Computed values

cesium manganese phosphide CsMnP (space group P4/nmm) by GGA-PBE => maximum on-site magnetic moment 2.97 Bohr magnetons, saturation magnetization 0.00 T, spin polarization ratio at the Fermi energy (absolute value) 0.0 %, energetic preference for ferromagnetism over the lowest-lying alternative ordering -111 meV per magnetic atom
AgIr(PO4)2 (space group C2/m) by r²SCAN => magnetization M 0.00 μB/atom
BaMn2P2 (space group I4/mmm) by r2SCAN+rVV10 => density 4.91 g/cm^3, cohesion energy 4.31 eV per atom
sodium zinc sulfide Na2ZnS2 (space group P-42m) by r2SCAN+rVV10 => magnetization M 0.00 μB/atom
Ti-Mo-Ir compound Ti6MoIr (space group Pm-3) by r²SCAN => average volume per atom 16.0 Å^3/atom
strontium tin nitride SrSnN2 (space group I-42d) by PBE0 => magnetization M 0.00 μB/atom
brownmillerite C2A by r²SCAN => shear modulus 86 GPa, Young's modulus of elasticity 217 GPa
LiYSeS (space group P2_12_12_1) by mBJ => calculated mBJ band gap indirectness (E_dir − E_g) 0.00 eV
strontium chromium oxide SrCrO2 (space group Amm2) by r2SCAN+U => ΔH_f -2.52 eV per atom
MoSi2-type HfPd2 by r²SCAN => average volume per atom 16.8 Å^3/atom
BeMn2O4 (space group I41/amd) by r2SCAN+U => average volume per atom 9.3 Å^3/atom
iron(II) hydroxide (space group Cc) by r2SCAN+rVV10 => density 3.82 g/cm^3, formation energy ΔE_cp relative to the most competing phases 100 meV per atom, cohesion energy 4.19 eV per atom; vs observed: Fe(OH)2 (P-3m1): density = 3.4 g/cm³ (given as specific gravity), cohesive energy = 1918.9 kJ/mol (298.15 K, atomisation enthalpy at 298 K)
manganese ruthenium oxide MnRuO3 (space group R-3), double counting: fixed, kelvin: 600 by PBEsol+DMFT at 600 K with a fixed double counting => spectral weight on magnetic ions normalised to the total at the poorer edge of the DMFT energy gap, assigned 0 if there is no gap or a broad band sets it 0.0 %
rubidium cadmium phosphide RbCdP (space group P-6m2) by HSEsol => calculated direct band gap 0.93 eV, density 4.31 g/cm^3, formation energy ΔE_cp relative to the most competing phases 24 meV per atom
lithium metaborate (space group P2_1/c) by PBEsol, at 300 K with vibrations => atomic volume at 300 K with phonon contributions (PBEsol) 9.62 Å^3/atom; vs observed: volume = 9.26 Å³/atom (diffraction)
barium strontium yttrium oxide Ba2SrY4O9 (space group R32) by r²SCAN => calculated band-gap energy 4.44 eV
NaNbTeO6 (space group R3) by r²SCAN => magnetization M 0.00 μB/atom
MnV2O4 (space group I41/a), u: 6.4, double counting: following, kelvin: 600 by PBEsol+DMFT at 600 K with U = 6.4 eV, paramagnetic => DMFT-calculated electronic gap of the paramagnet 1.0 eV, largest long-lived local moment along one axis in paramagnetic DMFT 4.8 Bohr magnetons, largest DMFT instantaneous local moment m_inst along the spin quantisation axis 4.83 Bohr magnetons
manganese(IV) oxide (space group Pnnm) by r2SCAN+U => maximum on-site magnetic moment 2.70 Bohr magnetons, saturation magnetization 0.00 T, energetic preference for ferromagnetism over the lowest-lying alternative ordering -15 meV per magnetic atom; vs observed: MnO2 (P42/mnm): ordered moment = 2.34 μB (for Mn)
Pb2Bi4Sb2Te11 (space group R-3m) by r²SCAN => average volume per atom 35.5 Å^3/atom
Sr2CrRuO6 (space group R-3) by r²SCAN => ΔH_f -2.43 eV per atom
sodium thallium scandium fluoride NaTl2ScF6 (space group P4/mmm) by r²SCAN => density 6.25 g/cm^3
strontium nickel cobalt oxide Sr2NiCoO6 (space group I4/mmm) by r2SCAN+U => average volume per atom 11.2 Å^3/atom
calcium manganese indium oxide CaMnInO4 (space group C2) by r2SCAN+U+rVV10 => magnetization M 0.00 μB/atom
hafnium copper silicide Hf4CuSi4 (space group C2/m) by GGA-PBE => ΔH_f -0.75 eV per atom
K2InBrF4 (space group P4/mmm) by r²SCAN => magnetization M 0.00 μB/atom
Sc-Rh-In compound Sc3Rh5In2 (space group R-3m) by r²SCAN => ΔH_f -0.95 eV per atom
half-Heusler MgAgAs by HSEsol => calculated band-gap energy 0.00 eV
barium iron tungsten oxide Ba2FeWO6 (space group P4mm), element: Fe by PBEsol+U+V => average Hubbard interaction ⟨U⟩ by the linear-response (LR) method 7.35 eV, metal–ligand Hubbard ⟨V⟩ (LR) 1.12 eV, d-orbital contribution to the valence band maximum from PBEsol+U+V 14 %
cobalt metaborate (space group I-4) by r²SCAN => average volume per atom 8.3 Å^3/atom
Re-Co-Al compound ReCoAl2 (space group Fm-3m) by r²SCAN => density 9.62 g/cm^3, formation energy ΔE_cp relative to the most competing phases 270 meV per atom, cohesion energy 5.04 eV per atom, electronic density of states at the Fermi level N(E_F) 0.80 per eV per atom
cesium sodium iron oxide Cs2NaFe3O6 (space group P2_1) by r²SCAN => maximum on-site magnetic moment 3.53 Bohr magnetons, saturation magnetization 0.00 T, energetic preference for ferromagnetism over the lowest-lying alternative ordering -469 meV per magnetic atom